Calculated properties

[DFT-PBEsol] TiSSe (Pc): volume = 25.5 Å³ per atom
[PET-MAD-S 1.6 (machine-learned potential)] HfSiC₂ (P4̄m2): shear modulus (Hill average) = 61.96 GPa, Young's modulus (Hill average) = 165.8 GPa, elastic constant C11 = 306.9 GPa, elastic constant C12 = 83.38 GPa, elastic constant C13 = 140.7 GPa, elastic constant C33 = 200.1 GPa
[optPBE-vdW] C28H18N2O2 (P21/c), at 6 GPa: volume = 7.8 Å³ per atom; vs expt.: C28H18N2O2 (P21/c) at ambient pressure: volume 9.75 Å³/atom (296 K, diffraction)
[DFT (LDA)] HfAu₄Zn intermetallic (F4̄3m): density of states within about 0.2 eV of the Fermi level = 0.424 states/eV per atom
[rev-vdW-DF2] HfRuFeGe (hafnium ruthenium iron germanide) (F4̄3m): volume = 14.2 Å³ per atom
[DFT-PBEsol] HfSiO4 (P-4m2): formation energy = -2.77 eV per atom; vs expt.: HfSiO4 (hafnon (zircon structure), I41/amd): formation enthalpy -2050.6 kJ/mol, or -3.5422 eV/atom (298 K, drop solution calorimetry)
[TM] PtFePdNi intermetallic (P2/m): density of states within about 0.2 eV of the Fermi level = 0.852 states/eV per atom, mean Fermi velocity = 3.403 10⁵ m/s, spin polarisation near the Fermi level = -60.80 %, largest spin moment on one atom = 3.087 μB
[PET-MAD-S 1.6+D3(BJ) (machine-learned potential)] C₅N₄ (R3c): volume = 15.8 Å³ per atom
[DFT-r2SCAN] Zr₂Ti₂MoC₄ (zirconium titanium molybdenum carbide) (Cm), -1.5% biaxial strain in the (001) plane: computed band gap = 0.00 eV
[r2SCAN+D3(BJ)] HfSe₃ (hafnium selenide) (P2₁/m), -0.75% uniaxial strain along [010]: energy relative to the unstrained cell = 0.588 meV/atom, uniaxial stress, positive in tension = -1.037 GPa
[PET-OMat-S (machine-learned potential)] Ti₃Ag₃Au intermetallic (Cmmm), -1.6% biaxial strain in the (010) plane: volume = 16.9 Å³ per atom
[r2SCAN+D3(BJ)] SnS₂ (tin sulfide) (P2₁/c), -3% biaxial strain in the (100) plane, other dimensions held: energy relative to the unstrained cell = 7.672 meV/atom, mean in-plane stress, positive in tension = -1.516 GPa
[PET-OMat-S (machine-learned potential)] VMoFe2As4 (Pm): formation energy = -0.23 eV per atom
[DFT-r2SCAN] Sr₂CaMgCl₈ (strontium calcium magnesium chloride) (Cmmm): formation energy = -2.58 eV per atom
[SCAN] Rb₃AgNa₂Li₂Te₄ (Fmm2): computed band gap = 1.28 eV
[MS-B86bl] DyPtPb intermetallic (F4̄3m) (remark: not the ground state): formation energy = -0.73 eV per atom